Y6Al2N (space group No. 225)
functional: anisotropic Eliashberg theory in r²SCAN
superconducting temperature by anisotropic Eliashberg theory in r2SCAN, with any correction for spin-orbit coupling: 5.2 K

yttrium aluminium monoclinic (Y4Al2O9)
functional: r²SCAN0, of the electrons alone, at long wavelengths
birefringence: 0.027
refractive index: 1.779
measured: Y4Al2O9 (phase not stated): refractive index = 1.76 (sputtered film, visible range)

Hf3Ti2Al3 (space group No. 166)
functional: r²SCAN
shear modulus: 47 GPa
Young's modulus: 123 GPa

stannite-type Cu2ZnGeS4
functional: r²SCAN
lattice thermal conductivity in its best direction at 300 K by the Boltzmann equation in r2SCAN: 9.66 W/(m K)

orthorhombic CaTiO3 (space group No. 62)
functional: PBE0
electronic permittivity: 4.97
lowest optical vibration at Γ: -71 cm⁻¹
highest vibration at Γ, with the longitudinal shift: 835 cm⁻¹
measured: electronic permittivity = 6 (300 K)

Zr4CN3 (space group No. 166)
functional: r²SCAN, with independent particles
film's extinction coefficient k at 248 nm: 1.30
film's refractive index n at 248 nm: 2.80

Ti3Mo3B4 (space group Amm2)
functional: r²SCAN
reflectance at 58.4 nm by TDDFT: 34.4 %
reflectance at 30.4 nm by TDDFT: 2.09 %
depth of absorption at 58.4 nm by TDDFT: 7.5 nm
depth of absorption at 30.4 nm by TDDFT: 8.2 nm

scheelite-type ThGeO4
functional: Boltzmann equation in r²SCAN
share of the lattice thermal conductivity that is tunnelling between modes at 300 K by the Boltzmann equation in r2SCAN: 3.22 %
ratio of the best direction's lattice thermal conductivity to the worst's at 300 K by the Boltzmann equation in r2SCAN: 1.22
lattice thermal conductivity in its worst direction at 300 K by the Boltzmann equation in r2SCAN: 7.54 W/(m K)
mean width of the phonons, as a share of their frequency, at 300 K by the Boltzmann equation in r2SCAN: 1.28 %
mean lattice thermal conductivity in r2SCAN at 300 K: 8.66 W/(m K)

alpha-SnSe
functional: r²SCAN, on the structure from r²SCAN+rVV10
electronic permittivity in r2SCAN: 15.03
measured: electronic permittivity = 16 (single crystal, along c, 295 K, far-infrared reflectance)

BaNi8P4 (space group No. 87)
functional: r²SCAN
volume: 13.5 Å³/atom

LiTbO2 (space group No. 62)
functional: a photodiode's simulation (drift-diffusion, with HSE06's gap and AMSET on r²SCAN's bands)
remark: for evenly absorbed light, since the calculation absorbs none
saturation current density: 5436.8 A/cm²

orthorhombic AgTaO3
functional: HSE06
volume: 12.2 Å³/atom
measured: AgTaO3 (R3c): volume = 12.10 Å³/atom (diffraction)

NbMoS4 (space group No. 6)
functional: r²SCAN
resistivity at 300 K of a square wire 8 nm wide in r2SCAN, with any correction for spin-orbit coupling: 126.9 μΩ cm
Drude lifetime of the electrons at 300 K in r2SCAN, with any correction for spin-orbit coupling: 5.7 fs
phonon-limited resistivity at 77 K by Ziman's formula in r2SCAN, with any correction for spin-orbit coupling: 31.06 μΩ cm
plasma energy in r2SCAN, with any correction for spin-orbit coupling: 1.97 eV
rise of the phonon-limited resistivity with temperature at 300 K in r2SCAN, with any correction for spin-orbit coupling: 0.373 % per K
ratio of the highest to the lowest resistivity by direction: 76.79

KZnSb (space group P-6m2)
functional: r²SCAN
volume: 31.5 Å³/atom
measured: KZnSb (P63/mmc): volume = 31.24 Å³/atom (diffraction)

Tc2Al (space group No. 139)
functional: PBEsol
volume: 13.8 Å³/atom

SrZn5 (space group No. 191), (11-20) surface
functional: r²SCAN
work function: 3.67 eV

MoBr3 (space group No. 193)
functional: r²SCAN+U+rVV10
shear modulus: 6 GPa
Young's modulus: 16 GPa

CdZn4Te5 (space group No. 156)
functional: strained cells' levels (r²SCAN, without spin-orbit coupling)
electrons' deformation potential: 6.3 eV

HgBeS2 (space group No. 122)
functional: r²SCAN
lattice thermal conductivity in its best direction at 300 K by the Boltzmann equation in r2SCAN: 2.16 W/(m K)

brownmillerite Sr2In2O5 (space group No. 46)
functional: r²SCAN
density: 5.73 g/cm³
energy above competing phases: 46 meV/atom
cohesive energy: 4.85 eV/atom

HgSn2As2 (space group No. 166), (01-12) surface
functional: r²SCAN+rVV10
surface energy: 0.53 J/m2

Ag3Pb2Cl7 (space group Cm), (31-1) surface
functional: r²SCAN+rVV10
surface energy: 0.34 J/m2

Ag2Au3Zn3 (space group No. 71)
functional: Meep, on r²SCAN
wire-grid extinction ratio at 193 nm: 11.7 dB
wire-grid transmittance at 193 nm: 23 %

PdSnAs (space group P21/c), (10-1) surface
functional: r²SCAN
work function: 4.78 eV

Ti5VC5 (space group No. 12), (010) surface
functional: r²SCAN
work function: 3.91 eV

LaPd5 (space group No. 65)
functional: r²SCAN
density: 10.69 g/cm³
energy above competing phases: 59 meV/atom
cohesive energy: 4.60 eV/atom
states at Fermi level: 0.38 per eV per atom

CaTe3O8 (space group C2/c)
functional: DD-r²SCANH with spin-orbit coupling
excess of the least direct gap over the band gap by DD-r2SCANH: 0.07 eV

YTa7O19 (space group No. 188)
functional: r²SCAN
volume: 12.3 Å³/atom

Tl2HgSnS4 (space group No. 121)
functional: r²SCAN+rVV10
shear modulus: 14 GPa
Young's modulus: 37 GPa

Mg2Co5B4 (space group No. 55), (010) surface
functional: r²SCAN
surface energy: 1.85 J/m2

InGeTe3 (space group No. 162)
functional: r²SCAN
bulk modulus: 19 GPa

Ba2SrTeO6 (space group No. 12)
functional: r²SCAN with the gap of HSE06, with independent particles
film's extinction coefficient k at 193 nm: 0.16
film's refractive index n at 193 nm: 2.40